Simulation summary

According to PBE, tetragonal Tl5Sb4Bi (space group I-4m2) has a volume of 40 Å³ per atom.
According to PBE, cubic hafnium dioxide (space group Fm-3m) (remark: doubtful) has a volume of 11 Å³ per atom. Experiment gives it a volume of 11.15 Å³/atom (diffraction).
At the LDA level, ZrTiV2N4 (space group P2/m) (+2.4% biaxial strain in the (001) plane) (remark: doubtful) shows a volume of 10 Å³ per atom.
According to LDA, SiGe7 (space group Pmm2) (-0.5% biaxial strain in the (001) plane) has a volume of 21 Å³ per atom.
At the PET-OMat-S (machine-learned potential) level, rhombohedral ordered AlAs0.5Sb0.5 (space group R3m) shows a volume of 27 Å³ per atom.
At the PBEsol level, AgCuS (space group Cmcm) shows a volume of 18 Å³ per atom. When AgCuS (Cmcm) is measured, the volume is 18.00 Å³/atom (diffraction).
At the PET-MAD-S 1.6 (machine-learned potential) level, rutile niobium(IV) oxide shows a volume of 12 Å³ per atom. When NbO2 (I41/a) is measured, the volume is 11.71 Å³/atom (diffraction).
At the r2SCAN level, HfVN2 (space group P-6m2) (-1.2% biaxial strain in the (0001) plane) shows a volume of 10 Å³ per atom.
According to PBEsol, monoclinic Al4Ni3Pt (space group Pm) has a volume of 13 Å³ per atom.
At the MACE-MPA-0 (machine-learned potential) level, Ta2Cr2CN3 (space group C2/m) shows a volume of 9 Å³ per atom.
At the PBE+D3 level, cubic Ag (elemental silver) (space group Im-3m) shows a volume of 17 Å³ per atom. When Ag (Fm-3m) is measured, the volume is 17.06 Å³/atom (diffraction).
According to PBEsol, tetragonal Sn4RuLi (space group I4/mcm) has a volume of 21 Å³ per atom. Experiment gives it a volume of 20.43 Å³/atom (diffraction).